First-principles data

compound	symmetry	case	observed	functional	result
tetragonal ordered Mg0.5Zn0.5Te	#115	+2.4% uniaxial deformation along [001]	-	DFT-r2SCAN	volume per atom 31.3 Å³ per atom
rock salt HfN	#225	-	band gap 0 eV (a metal, no gap)	r²SCAN+SOC	calculated energy band gap 0.00 eV